compound & space group & system & functional & result & experiment \\
\hline
Cd$_{4}$HgZnTe$_{6}$ & P3m1, no. 156 & under uniaxial strain of +1% in the [0001] direction & HSE06 & calculated minimum vertical band gap 1.033 eV; strain energy 0.572 meV atom⁻¹; uniaxial tensile stress (negative in compression) 0.606 GPa & - \\
Sr$_{2}$SnO$_{4}$ & P4$_{2}$/ncm, no. 138 & under biaxial strain of +1.2% in the (001) plane & LC-ωPBE & calculated minimum vertical band gap 9.947 eV & unstrained Sr2SnO4 (Cmce): optical gap 4.6 eV (roughly, at an unstated temperature, by optical absorption) \\
C$_{16}$H$_{22}$O$_{8}$ & P-1, no. 2 & at 2 GPa & evGW@r2SCAN & calculated minimum vertical band gap 6.039 eV & - \\
Ga6TeSe2S3 & P3m1 & - & SCAN0 & calculated minimum vertical band gap 1.651 eV; median optical transition energy E$_{med}$ 6.579 eV & - \\